Simulation summary

Q: What does PBEsol give for Mg6Hf2ZrIn3 [C2/m] (remark: without LO-TO splitting)?
A: The maximum zone-center phonon frequency (no LO-TO splitting) is 292 cm⁻¹.

Q: What does HSE06 give for MgLuScIn [F-43m] (remark: without LO-TO splitting)?
A: The maximum zone-center phonon frequency (no LO-TO splitting) is 242 cm⁻¹.

Task: estimate the PBEsol result for GaGe2Sb [I-42d] (at a pressure of 3 GPa).
Answer: mean density of states in a window of roughly ±0.2 eV centred on EF 0.028 states/eV per atom

Task: estimate the PBEsol result for TaTi3C2N2 [P3m1].
Answer: intrinsic resistivity at 300 K 32.1 micro-ohm cm

Task: estimate the TASK result for LiAuCl2 [I-42d].
Answer: me* 0.57 m_0

Task: estimate the rSCAN result for Mg4CdO5 [I4/m] (remark: doubtful: it includes the strain energy of another functional's geometry).
Answer: formation energy from the elements -2.62 eV/atom

Q: What does PBEsol give for Mg3HgS4 [P-43m] (at a pressure of 2 GPa)?
A: The softest optical mode frequency at q = 0 (negative if unstable) is 49.09 cm⁻¹, the average κL at 300 K is 4.167 W/m·K and the isotropic average of the lattice thermal conductivity tensor at 300 K in the absence of isotopic disorder is 4.226 W/m·K.

Task: estimate the PET-OMAD-S (machine-learned potential) result for ZrPd2Zn [P6_3/mmc].
Answer: K0 143 GPa

Q: What does HSE06+D3(BJ) give for Hf2S3Se [P-3m1]?
A: The theoretical energy band gap is 1.22 eV.

Task: estimate the GW (G0W0 from r2SCAN) result for In2Al2PAs3 [P-4m2] (on the lattice of In2Al2PSb3).
Answer: theoretical energy band gap 0.43 eV

Q: What does r²SCAN give for Ag2SnS2Te [Cmc21]?
A: The crystallographic density Dx is 5.338 g/cm3, the mean nearest-neighbour (NN) spacing is 2.511 angstrom, the unit-cell parameter a is 12.46 angstrom, the lattice parameter b is 7.387 angstrom, the lattice parameter c is 7.116 angstrom and the avg. distance from S to its 4 NNs is 2.512 angstrom.

Q: What does PBEsol give for ScRh2NiB [P4/mmm] (-3% isotropic strain within the (110) plane)?
A: The softest optical mode frequency at q = 0 (negative if unstable) is 24.96 cm⁻¹.

Q: What does r²SCAN give for In2AlBAs4 [Amm2] (+1.5% biaxial strain in the (001) plane)?
A: The volume per atom is 23.4 Å³/atom.

Task: estimate the SCAN result for AgIn [Pmma] (remark: doubtful: it includes the strain energy of another functional's geometry).
Answer: formation energy from the elements -0.01 eV/atom

Task: estimate the PBEsol result for NaMgTeI [P3m1].
Answer: εs 7.8

Task: estimate the MACE-MPA-0 (machine-learned potential) result for In6LuScO2 [Fm-3m].
Answer: volume per atom 13.7 Å³/atom

Q: What does r²SCAN give for Pd2PtIn3 [P-3m1]?
A: The unit-cell parameter a is 4.613 angstrom, the lattice parameter c is 5.723 angstrom, the crystallographic density Dx is 11.85 g/cm3 and the mean nearest-neighbour (NN) spacing is 2.795 angstrom.

Q: What does HSE06 give for Mg3ZnO4 [P3m1] (+1.5% isotropic strain within the (0001) plane)?
A: The theoretical energy band gap is 3.83 eV.

Task: estimate the vdW-DF2 result for Re3Se4Te2 [P-3m1].
Answer: magnetization M 0.34 μ_B/atom

Q: What does PET-OMAD-S (machine-learned potential) give for NaLiBe2P2 [P-3m1]?
A: The volume per atom is 15.2 Å³/atom.

Task: estimate the HSE06 result for CsKGeCl6 [F-43m] (remark: without LO-TO splitting).
Answer: maximum zone-center phonon frequency (no LO-TO splitting) 312 cm⁻¹

Q: What does HSE12 give for CrRh [P4/mmm]?
A: The theoretical energy band gap is 0.00 eV.

Q: What does HSE06 give for Li2MgHgF6 [R3] (+3% uniaxial strain along [0001])?
A: The theoretical energy band gap is 5.01 eV.

Q: What does HSE06 give for K2MgHfTe4 [I-42m] (remark: without LO-TO splitting)?
A: The maximum zone-center phonon frequency (no LO-TO splitting) is 255 cm⁻¹.

Task: estimate the LDA result for tolovkite (IrSbS) [P213].
Answer: volume per atom 17.8 Å³/atom
Experiment gives IrSbS (Pca21) a volume of 18.23 Å³/atom (diffraction).

Task: estimate the HSE06 result for PbHfO3 [R3m] (-1.5% biaxial strain in the (0001) plane).
Answer: lattice strain Δd/d0 of the (0001) planes 1.249 %

Task: estimate the r²SCAN result for Mg3Cd3SeTe5 [P3m1] (remark: without LO-TO splitting).
Answer: maximum zone-center phonon frequency (no LO-TO splitting) 277 cm⁻¹

Task: estimate the HSE06 result for SrO2 [C2/c] (at a pressure of 5 GPa).
Answer: theoretical energy band gap 4.62 eV

Task: estimate the HSE06 result for SrPd2As2 [I4/mmm] (at the lattice parameters of SrCo2As2) (remark: doubtful: it relaxed to a cell whose proportions differ from the given one's by over 8%).
Answer: mean density of states in a window of roughly ±0.2 eV centred on EF 0.301 states/eV per atom

Q: What does MS-B86bl give for Sn8PbSi [I-4]?
A: The mean density of states in a window of roughly ±0.2 eV centred on EF is 0.053 states/eV per atom.

Task: estimate the PBEsol result for CsTlY2Se4 [P-6m2].
Answer: θD from elastic constants 213.9 K

Q: What does rVV10 give for NbW3O8 [R3m]?
A: The elastic tensor component C33 is 65.07 GPa, the elastic tensor component C44 is 12.54 GPa, the frequency of the highest optical mode at Γ in the computed cell is 698.1 cm⁻¹ and the isotropic Poisson ratio (VRH) is 0.264.